Simulation summary

[r2SCAN meta-GGA] KNaLiPd3 intermetallic (R3m): formation enthalpy = -0.17 eV per atom
[r2SCAN meta-GGA] InSbF6 (R-3): formation enthalpy = -2.55 eV per atom
[r²SCAN+rVV10] potassium copper niobium sulfide KCu2NbS4 (P2): formation enthalpy = -0.96 eV per atom
[DFT (PBEsol)] BaAl intermetallic (Cmcm): formation enthalpy = -0.12 eV per atom
[r2SCAN meta-GGA] Ta7Ga intermetallic (Im-3m): formation enthalpy = -0.05 eV per atom
[HSE06 hybrid DFT] cesium copper antimonide Cs2CuSb (Cmcm): formation enthalpy = -0.40 eV per atom
[r2SCAN meta-GGA] TaVRu2 intermetallic (Fm-3m): formation enthalpy = -0.35 eV per atom
[r²SCAN+rVV10] CaHg5TlF (P4/nmm): formation enthalpy = -0.91 eV per atom
[r2SCAN meta-GGA] LiPd (Cmcm): formation enthalpy = -0.27 eV per atom
[r²SCAN+rVV10] γ-SnF2 (P41212): formation enthalpy = -2.43 eV per atom [experimental value: SnF2 (monoclinic, C2/c): formation enthalpy -649 kJ/mol]
[r²SCAN+rVV10] TlVOF4 (P2_1/c): formation enthalpy = -2.74 eV per atom
[r2SCAN meta-GGA] rubidium cadmium indium arsenide Rb2CdIn4As (P4mm): formation enthalpy = -0.31 eV per atom
[optB86b-vdW] K2Sr2Sb4I3 (I4/mmm): formation enthalpy = -1.03 eV per atom
[r²SCAN+rVV10] ordered BiI0.5Br0.5 (C2/m): formation enthalpy = -0.43 eV per atom
[r2SCAN meta-GGA] Th3SnC (Pm-3m): formation enthalpy = -0.45 eV per atom
[r²SCAN+rVV10] Li2GeTe2 (Pmn2_1): formation enthalpy = -0.66 eV per atom
[r2SCAN meta-GGA] La2MgSi2Te2 (P3m1): formation enthalpy = -1.08 eV per atom
[r2SCAN meta-GGA] thallium bismuth arsenide Tl3BiAs2 (R3m): formation enthalpy = 0.03 eV per atom
[r2SCAN meta-GGA] double perovskite La2ZnPtO6: formation enthalpy = -2.46 eV per atom
[DFT (PBEsol)] Na20Sr6Pt3 intermetallic (P-3): formation enthalpy = -0.16 eV per atom
[r2SCAN meta-GGA] CsBF4 (F-43m): formation enthalpy = -3.24 eV per atom [experimental value: CsBF4 (Pnma): formation enthalpy -1888 kJ/mol (298.15 K, National Bureau of Standards critical evaluation of thermochemical measurements)]
[r²SCAN+rVV10] zinc gallium zirconium nitride ZnGa2ZrN4 (R3m): formation enthalpy = -0.93 eV per atom
[r²SCAN+rVV10] Tl4InBrCl4 (R-3m): formation enthalpy = -1.11 eV per atom
[r2SCAN meta-GGA] calcium zinc germanide CaZn2Ge2 (I4/mmm): formation enthalpy = -0.37 eV per atom
[r2SCAN meta-GGA] Mo2CH (P6_3/mmc): formation enthalpy = 0.11 eV per atom
[r2SCAN meta-GGA] lanthanum scandium silicide LaScSi (I4/mmm): formation enthalpy = -0.70 eV per atom
[DFT (PBE)] rubidium chloride Rb3Cl2 (P-3m1): formation enthalpy = -1.56 eV per atom
[r2SCAN meta-GGA] Be7SiN6 (Pmn2_1): formation enthalpy = -1.23 eV per atom
[r²SCAN+rVV10] LaPaN2Se (P3m1): formation enthalpy = -2.08 eV per atom
[r²SCAN+rVV10] calcium chromium nitride Ca2CrN3 (P-1): formation enthalpy = -1.21 eV per atom
[r2SCAN meta-GGA] Mg2RhPd (Fm-3m): formation enthalpy = -0.63 eV per atom
[rev-vdW-DF2] LaGeI (R-3m): formation enthalpy = -1.15 eV per atom